PBE run on NH4Cl (space group P-43m) finished: formation energy from the elements = -0.6 eV per atom [experiment: NH4Cl (sal ammoniac, Pm-3m): formation enthalpy = -75.15 kcal/mol]
MS2 run on monoclinic CaAlSiN3 (CASN) (space group Cc, No. 9) finished: formation energy from the elements = -1.4 eV per atom
rev-vdW-DF2 run on full-Heusler Ru2TiSi finished: formation energy from the elements = -0.9 eV per atom
BLYP run on monoclinic KZn4(BO3)3 (space group P2/c, No. 13) finished: formation energy from the elements = -2.1 eV per atom
r2SCAN+D3 run on tetragonal BaNd2CuO5 (space group P4/mbm, No. 127) finished: formation energy from the elements = -2.9 eV per atom
r²SCAN run on orthorhombic Ba2GdInSe5 (space group Cmc2_1, No. 36) finished: formation energy from the elements = -1.9 eV per atom
vdW-DF-cx run on stannite copper cobalt tin sulfide finished: formation energy from the elements = -0.3 eV per atom
PBE0 run on tetragonal La3Si2 (space group P4/mbm, No. 127) finished: formation energy from the elements = -0.7 eV per atom
SCAN run on AlB2-type erbium disilicide finished: formation energy from the elements = -0.5 eV per atom
HSE06 run on spinel iron chromite finished: formation energy from the elements = -2.2 eV per atom [experiment: formation enthalpy = -1444.7 kJ/mol, or -2.139 eV/atom (chromite, 298 K)]
LDA run on Bi2MnTe4 (space group R-3m) finished: formation energy from the elements = -0.1 eV per atom
HSEsol run on rhombohedral KBiSe2 (space group R-3m, No. 166) finished: formation energy from the elements = -0.9 eV per atom
revPBE run on orthorhombic copper monotelluride (remark: it relaxed far from the starting structure) finished: formation energy from the elements = -0.1 eV per atom [experiment: formation enthalpy = -23.19 kJ/mol, or -0.1202 eV/atom (powder, 298 K, high-speed emf)]
r2SCAN0 run on cubic BeTe (beryllium telluride) (space group F-43m, No. 216) finished: formation energy from the elements = -0.6 eV per atom
LAK run on monoclinic CoP2 (cobalt diphosphide) (space group P2_1/c, No. 14) finished: formation energy from the elements = -0.3 eV per atom
PBE run on Mn2Mo3O8 (space group P63mc) finished: formation energy from the elements = -1.8 eV per atom